{"formula": "KRbFBr", "sg": "#47", "case": "at a pressure of 3 GPa", "xc": "PBE+D3", "calculated lowest direct band-gap energy E_dir [eV]": 4.895}
{"formula": "Ti2HfCN2", "sg": "#156", "case": "under biaxial strain of +2.4% in the (0001) plane", "xc": "DFT (PBEsol)", "unit-cell edge length a [Å]": 3.156, "c lattice constant [Å]": 7.376, "crystallographic density Dx [g/cm³]": 8.200, "⟨dNN⟩ [Å]": 2.178, "minimum first-shell distance around C [Å]": 2.188, "longest C–neighbour distance in the first coordination sphere [Å]": 2.234}
{"formula": "WMn2Sn", "sg": "#225", "xc": "r2SCAN meta-GGA", "cell volume per atom [Å3/atom]": 13.9, "measured": "volume = 15.75 Å³/atom (diffraction)"}
{"formula": "MgDyCr", "sg": "#62", "xc": "DFT (PBE)", "heat of formation [eV per atom]": 0.30}
{"formula": "MoSSe", "sg": "P3m1", "xc": "r2SCAN+rVV10", "cell volume per atom [Å3/atom]": 19.3}
{"formula": "HgZnSTe", "sg": "R3m", "xc": "MACE-MPA-0 (machine-learned potential)", "Hill shear modulus [GPa]": 12.05, "aggregate Young's modulus Y (VRH) [GPa]": 32.64, "c11 [GPa]": 50.33, "c12 [GPa]": 26.45, "c13 [GPa]": 27.40, "c33 [GPa]": 81.34}
{"formula": "SnSi4Ge5", "sg": "Cm", "case": "+4.5% uniaxial strain along [001]", "xc": "GFN1-xTB (tight binding)", "strain energy per atom [meV per atom]": 15.91, "uniaxial tensile stress (negative in compression) [GPa]": 4.707}
{"formula": "ZrZn3", "sg": "#139", "xc": "PET-OMAD-S (machine-learned potential)", "cell volume per atom [Å3/atom]": 16.0}
{"formula": "BaCaAl7Ga", "sg": "#3", "case": "under biaxial strain of +1% in the (010) plane", "xc": "DFT (PBE)", "longest Ca–neighbour distance in the first coordination sphere [Å]": 3.634, "strain perpendicular to the (010) plane [%]": -0.918}
{"formula": "CaCl2-type CaBr2", "xc": "B3LYP", "calculated lowest direct band-gap energy E_dir [eV]": 6.282}
{"formula": "EuClBr", "sg": "#62", "xc": "PBE+U", "cell volume per atom [Å3/atom]": 27.9}
{"formula": "Ga2Al2SnO8", "sg": "#12", "case": "under biaxial strain of +2% in the (100) plane", "xc": "DFT (PBEsol)", "conduction-band effective mass [m0]": 0.30}